Simulation summary

Within PW91, the (11-20) surface of delta-WN (space group P-6m2) (10.0 Å film) is found to have a work function of 4.18 eV. When WN (phase not stated) is measured, the work function is 5 eV.
The (100) surface plane of ordered W0.6Mo0.4 (space group C2/m) (7.0 Å thick film) was studied in PBEsol, where its work function equals 4.23 eV.
The (001) surface plane of SrPtIn2 (space group Cmcm) (12.0 Å thick film) was studied in PBEsol, where its work function equals 3.67 eV.
Within PW91, the (110) surface plane of ThSi2-type barium digermanide (space group I4_1/amd) (5.0 Å thick film) (remark: doubtful) is found to have a work function of 2.79 eV.
Within rev-vdW-DF2, the (010) surface plane of Ta3CN2 (space group Amm2) (18.3 Å thick film) is found to have a work function of 4.73 eV.
Within PBE, a (11-20) surface slab of SrSi2 (strontium disilicide) (t ≈ 10 Å, outermost Sr atoms replaced with Ba) is found to have a work function of 3.03 eV.
Within r2SCAN, an isolated sheet of 3R-niobium diselenide (thickness of 2 layers) (remark: doubtful: the result may have an error that comes from the set-up or the analysis) is found to have a work function of 5.71 eV. In the lab, NbSe2 (P63/mmc) shows a work function of 5.9 eV.
An isolated sheet of ScSbSe2Te (space group R3m) (thickness of 3 layers) was studied in PBE+D3(BJ) (remark: doubtful), where its work function equals 5.98 eV.
The (110) surface plane of Li4SrN2 (space group I4_1/amd) (4.0 Å thick film) was studied in WC, where its work function equals 2.38 eV.
Within PBEsol, the (010) surface plane of YTaSi2 (space group Pmc2_1) (5.3 Å thick film) is found to have a work function of 3.47 eV.
Within PBE, the (0001) surface plane of hcp copper (6.2 Å thick film) is found to have a work function of 4.64 eV. Experimentally, Cu (Fm-3m) has a work function of 4.48 eV.
The (110) surface plane of CsCl-type CoFe (10.0 Å thick film) was studied in PBE, where its work function equals 4.86 eV.